Calculated properties

CaPt6B2 in P6/mmm, at 3 GPa; r²SCAN; lattice constant a 5.528 Å; lattice constant c 5.464 Å; density 14.15 g/cm³; mean distance to the nearest neighbour 2.228 Å; shortest distance from Pt to its first shell of neighbours 2.123 Å; longest distance from Pt to its first shell of neighbours 2.123 Å
CuSnO2 in C2/m; r2SCAN+D3(BJ); lattice constant a 10.67 Å; lattice constant b 5.319 Å; lattice constant c 5.402 Å; density 5.383 g/cm³; mean distance to the nearest neighbour 2.004 Å; β of the conventional cell 120.4 °
Sb4As2SeS2 in P-1, C2/m order; PBEsol; lattice constant a 3.930 Å; lattice constant b 6.937 Å; lattice constant c 9.202 Å; density 5.618 g/cm³; mean distance to the nearest neighbour 2.706 Å
CS2 (carbon disulfide) in Cmce, at 0.5 GPa; r2SCAN+D3(BJ); lattice constant a 6.034 Å; lattice constant b 5.283 Å; density 1.740 g/cm³; mean distance to the nearest neighbour 1.552 Å; mean distance from the S site to its first shell of neighbours 1.552 Å [lab value: CS2 (Cmce): a = 6.344, b = 5.524, c = 8.997 Å (single crystal, 143 K, single-crystal X-ray diffraction, on the paper's own axes); CS2 (Cmce) at ambient pressure: density = 1.554 g/cm³]
Ag2HgGeSe2Te2 in P1; PBEsol; lattice constant a 6.119 Å; lattice constant b 6.132 Å; lattice constant c 7.381 Å; density 6.611 g/cm³; mean distance to the nearest neighbour 2.546 Å
Ta5Mn3 in P4/mmm, +0.75% uniaxial strain along [001]; r²SCAN; lattice constant a 3.075 Å; lattice constant c 12.90 Å; density 14.56 g/cm³; mean distance to the nearest neighbour 2.652 Å; shortest distance from Ta to its first shell of neighbours 2.649 Å; longest distance from Ta to its first shell of neighbours 3.405 Å
HgInTeI in P3m1, -0.8% biaxial strain in the (0001) plane; HSE06+D3; lattice constant a 4.303 Å; lattice constant c 9.240 Å; density 6.388 g/cm³; mean distance to the nearest neighbour 2.793 Å; shortest distance from In to its first shell of neighbours 2.668 Å; longest distance from In to its first shell of neighbours 2.829 Å
Mg2Al2S3Te2 in P-3m1; HSE06+D3; lattice constant a 3.928 Å; lattice constant c 16.12 Å; density 3.499 g/cm³; mean distance to the nearest neighbour 2.418 Å
Cs2CaZn2S4 in C2/m; HSE06; lattice constant a 15.60 Å; lattice constant b 4.062 Å; lattice constant c 8.095 Å; density 3.855 g/cm³; mean distance to the nearest neighbour 2.651 Å; β of the conventional cell 108.5 °
V2CrRuN4 in P3m1; r²SCAN; lattice constant a 2.754 Å; lattice constant c 10.61 Å; density 7.409 g/cm³; mean distance to the nearest neighbour 2.041 Å; shortest distance from N to its first shell of neighbours 1.998 Å; longest distance from N to its first shell of neighbours 2.179 Å
C10F8 in P2_1/c, at 0.5 GPa; r2SCAN+D3(BJ); lattice constant a 8.727 Å; lattice constant b 6.095 Å; density 2.176 g/cm³; mean distance to the nearest neighbour 1.339 Å; shortest distance from F to its first shell of neighbours 1.324 Å; longest distance from F to its first shell of neighbours 1.335 Å
Sn2Ge3Se2Te3 in Imm2, +1.5% uniaxial strain along [001]; r²SCAN; lattice constant a 4.137 Å; lattice constant b 6.049 Å; lattice constant c 22.80 Å; density 5.797 g/cm³; mean distance to the nearest neighbour 2.787 Å; shortest distance from Ge to its first shell of neighbours 2.637 Å